Simulation summary

AM05 gives rock salt BrRb [Fm-3m, cubic] an elastic stiffness c33 of 25.7 GPa, an elastic stiffness c44 of 4.3 GPa and an elastic stiffness c66 of 4.3 GPa. In experiments on it, the C44 is 3.8 GPa (cubic, single crystal, 300 K).
r²SCAN0 gives bismoclite (BiClO) a computed Eg^dir of 5.16 eV. Measurements on it find a smallest direct gap of 3.5 eV (298 K, optical absorption).
r²SCAN predicts that AsS4Tl3 fangite has a formation enthalpy of -0.39 eV atom⁻¹.
revPBE predicts that TlCl [Pm-3m] has an incompressibility of 16 GPa. Measurements on TlCl (Pm-3m) find a bulk modulus of 23.6 GPa.
HSE gives bct In a lattice parameter a of 3.313 Å and a unit cell dimension c of 4.852 Å. In the lab, it shows a = 4.594 Å (face-centred tetragonal, face-centred tetragonal cell).
rev-vdW-DF2 gives gamma′-Ni3Al [Pm-3m] a formation enthalpy of -0.44 eV atom⁻¹. When Ni3Al (Pm-3m) is measured, the formation enthalpy is -153 kJ/mol (298 K, Knudsen effusion mass spectrometry).
rVV10 gives FeSb2O4 [P42/mbc] a computed bandgap of 0.00 eV.
r²SCAN+D3 predicts that Cd4I3P2 [Pbca, orthorhombic] has a lattice parameter a of 12.623 Å, a unit-cell edge length b of 12.928 Å and a unit cell dimension c of 12.708 Å. When it is measured, a = 12.654, b = 12.89, c = 12.725 Å (diffraction, on the paper's own axes).
HSE06+D3 gives cubic Br4Ti a formation enthalpy of -1.24 eV atom⁻¹. Experiment gives Br4Ti (Pa-3) a formation enthalpy of -616.7 kJ/mol (298 K).
rev-vdW-DF2 gives Nb2CAs MAX phase [P63/mmc] an orientation-averaged shear modulus G of 125 GPa, a Young's modulus (isotropic average) of 313 GPa, a ν_iso of 0.254, an elastic stiffness c11 of 340 GPa, an elastic stiffness c12 of 115 GPa and an elastic stiffness c13 of 165 GPa.
HSE06+D3 gives As2LiSn2 [R-3m, rhombohedral] a volume per atom of 21.8 Å3/atom.
r²SCAN+rVV10 predicts that Td-Te2W has a W spin moment of 0.00 Bohr magnetons.
revPBE gives orthoferrite SmFeO3 [Pnma] (remark: in its own antiferromagnetic order; 4f moments left out) a net magnetization of 0.00 μB/atom. Experimentally, it has a saturation moment per atom of 0.0082 μB (orthoferrite, in a saturating field, weak ferromagnetic moment of canted antiferromagnet).
rev-vdW-DF2 gives D03 Fe3Si an incompressibility of 226 GPa.
OFR2 predicts that rock-salt CrN [Fm-3m] (remark: without LO-TO splitting) has a highest phonon wavenumber at q = 0 (without LO–TO splitting) of 551 cm⁻¹. Experimentally, CrN (Fm-3m) has a highest zone-centre phonon of 403 cm⁻¹ (film, 300 K, far-infrared ellipsometry).
RPBE predicts that P2Pd3S8 [P-3m1, trigonal] (remark: it relaxed far from the starting structure) has a formation enthalpy of -0.34 eV atom⁻¹.